We ran rev-vdW-DF2 on TaCrS₄ (space group P6̄m2) (at a pressure of 0.5 GPa) and found that its volume is 17.5 Å^3/atom. When Cs2PdCl4 (space group P4/mmm) is calculated with MACE-MPA-0 (machine-learned potential), the softest optical mode frequency at q = 0 (negative if unstable) is 40.51 1/cm. When MnVHf (space group Imma) (uniaxial strain ε = +2% along [001]) is calculated with PET-OMat-S (machine-learned potential), the volume is 15.2 Å^3/atom. When Ge3Si3N8 (space group C2) (+1.6% biaxial strain in the (001) plane) is calculated with HSE06@PBE, the computed direct band gap is 4.311 eV. When InBr (space group Pm3̄m) is calculated with PBE, the volume is 31.9 Å^3/atom. Experimentally, InBr (Cmcm) has a volume of 32.67 Å³/atom (diffraction). We ran PBE on Al₃GaIn₂N₆ (space group P3m1) (remark: doubtful) and found that its total (electronic + ionic) dielectric constant is 10.9. We ran PBEsol on brannerite-type Ti₂ThO₆ (uniaxial strain ε = +2% along [001]) (remark: without LO-TO splitting) and found that its ω_max(Γ) is 732 1/cm. Experiment gives unstrained Ti2ThO6 (brannerite (monoclinic), C2/m) a highest zone-centre phonon of 765 cm⁻¹ (ceramic, Raman spectroscopy). When BiAlO3 (space group R3m) is calculated with PBE+D3(BJ), the average electron effective mass is 0.31 m0.